{"compound": "3C-SiC", "experimental value": "shear modulus = 191 GPa (β), Young's modulus = 410 GPa (beta, ceramic, sintered), Poisson's ratio = 0.19 (β), C11 = 390 GPa (cubic), C12 = 142 GPa (β, single crystal, 298 K)", "method": "PBE", "aggregate shear modulus [GPa]": 186, "polycrystalline elastic modulus E [GPa]": 432, "isotropic Poisson's ratio": 0.161, "second-order elastic constant C11 [GPa]": 383, "second-order elastic constant C12 [GPa]": 128, "second-order elastic constant C13 [GPa]": 128}
{"compound": "orthorhombic LaGaO3", "space_group": "Pnma", "method": "HSE06", "second-order elastic constant C33 [GPa]": 330, "second-order elastic constant C44 [GPa]": 104, "second-order elastic constant C66 [GPa]": 107}
{"compound": "tetragonal WOCl4", "space_group": "I4", "method": "revPBE", "remark": "without LO-TO splitting", "ω_max(Γ) [cm^-1]": 1005}
{"compound": "tetragonal NaBH4", "space_group": "P4_2/nmc", "method": "optB86b-vdW", "aggregate shear modulus [GPa]": 11.9, "polycrystalline elastic modulus E [GPa]": 30.2, "isotropic Poisson's ratio": 0.266}
{"compound": "NaCl-type SnTe", "experimental value": "shear modulus = 20.8 GPa (isotropic average of measured elastic constants), Young's modulus = 51.2 GPa (ultrasonic pulse echo), Poisson's ratio = 0.3 (ultrasonic pulse echo), C11 = 109.3 GPa (298 K), C12 = 2.1 GPa (298 K)", "method": "OFR2", "aggregate shear modulus [GPa]": 31.6, "polycrystalline elastic modulus E [GPa]": 78.1, "isotropic Poisson's ratio": 0.234, "second-order elastic constant C11 [GPa]": 139, "second-order elastic constant C12 [GPa]": 3.9, "second-order elastic constant C13 [GPa]": 3.9}
{"compound": "spinel HgCr2S4", "experimental value": "a = 10.237 Å (spinel)", "method": "optB88-vdW", "a [Å]": 10.328}
{"compound": "Dy2S3", "space_group": "Pnma", "system": "on the r2SCAN structure", "experimental value": "band gap = 1.77 eV (orthorhombic)", "method": "LC-ωPBE", "remark": "4f levels left out", "theoretical energy band gap [eV]": 6.11}
{"compound": "Ni3B", "space_group": "Pnma", "experimental value": "a = 5.222, b = 6.617, c = 4.392 Å (293 K, diffraction, on the paper's own axes)", "method": "MS2", "a [Å]": 5.140, "unit-cell edge length b [Å]": 6.528, "c-axis lattice parameter [Å]": 4.335}
{"compound": "Na2Zn3(SeO3)4", "space_group": "C2/c", "experimental value": "volume = 14.16 Å³/atom (293 K, diffraction)", "method": "vdW-DF2", "average volume per atom [Å^3/atom]": 15.4}
{"compound": "monoclinic Cs2CO3", "space_group": "P2_1/c", "experimental value": "volume = 21.21 Å³/atom (diffraction)", "method": "LDA", "average volume per atom [Å^3/atom]": 19.1}
{"compound": "monoclinic Ba6BiB3S12", "space_group": "P2_1/c", "method": "PBE0", "formation energy from the elements [eV per atom]": -1.57}
{"compound": "hP12-WB2", "space_group": "P6_3/mmc", "method": "optB86b-vdW", "second-order elastic constant C33 [GPa]": 682, "second-order elastic constant C44 [GPa]": 222, "second-order elastic constant C66 [GPa]": 223}
{"compound": "tetragonal ScAg2", "space_group": "I4/mmm", "method": "r2SCAN+rVV10", "average volume per atom [Å^3/atom]": 18.3}
{"compound": "cubic Ni2SiO4", "space_group": "Fd-3m", "method": "revPBE", "remark": "in its own antiferromagnetic order", "net magnetic moment μ [μB per atom]": 0.00}
{"compound": "rutile TiO2", "space_group": "P4_2/mnm", "experimental value": "volume = 10.41 Å³/atom (diffraction)", "method": "PBEsol", "average volume per atom [Å^3/atom]": 10.3}
{"compound": "Mn2ZnAs2", "space_group": "P-3m1", "method": "r2SCANh", "theoretical smallest valence-to-conduction band separation at the same k-point [eV]": 1.38}
{"compound": "rock salt CaO", "experimental value": "refractive index = 1.83 (cubic, at 589 nm, light microscopy)", "method": "revPBE", "remark": "of the electrons alone, at long wavelengths", "refractive index": 1.94, "optical anisotropy Δn": 0.000}
{"compound": "cubic SrB6", "space_group": "Pm-3m", "experimental value": "band gap = 1.15 eV (cubic hexaboride, single crystal, ARPES)", "method": "PBE0", "theoretical smallest valence-to-conduction band separation at the same k-point [eV]": 1.08}
{"compound": "orthorhombic PrLuSe3", "space_group": "Cmcm", "experimental value": "volume = 25.67 Å³/atom (193 K, diffraction)", "method": "MS2", "average volume per atom [Å^3/atom]": 25.9}
{"compound": "hexagonal LuMnO3", "space_group": "P6_3cm", "method": "r2SCAN+U", "second-order elastic constant C33 [GPa]": 357, "second-order elastic constant C44 [GPa]": 105, "second-order elastic constant C66 [GPa]": 57.3}
{"compound": "tetragonal RbSn2Br5", "space_group": "I4/mcm", "experimental value": "a = 8.433, c = 14.735 Å (tetragonal, (NH4)Pb2Br5 type, 295 K, neutron powder diffraction)", "method": "optB86b-vdW", "a [Å]": 8.337, "c-axis lattice parameter [Å]": 14.520}
{"compound": "chalcopyrite CdSiP2", "system": "on the r2SCAN structure", "experimental value": "smallest direct gap = 2.65 eV (298 K)", "method": "QSGW", "theoretical smallest valence-to-conduction band separation at the same k-point [eV]": 2.43}
{"compound": "tetragonal LiOH", "space_group": "P4/nmm", "method": "PBE", "theoretical energy band gap [eV]": 3.98}
{"compound": "tetragonal SnF4", "space_group": "I4/mmm", "system": "on the r2SCAN+rVV10 structure", "experimental value": "cohesive energy = 3.69 eV per atom (heats of formation)", "method": "diffusion Monte Carlo", "energy required to separate the solid into free neutral atoms [eV per atom]": 4.08}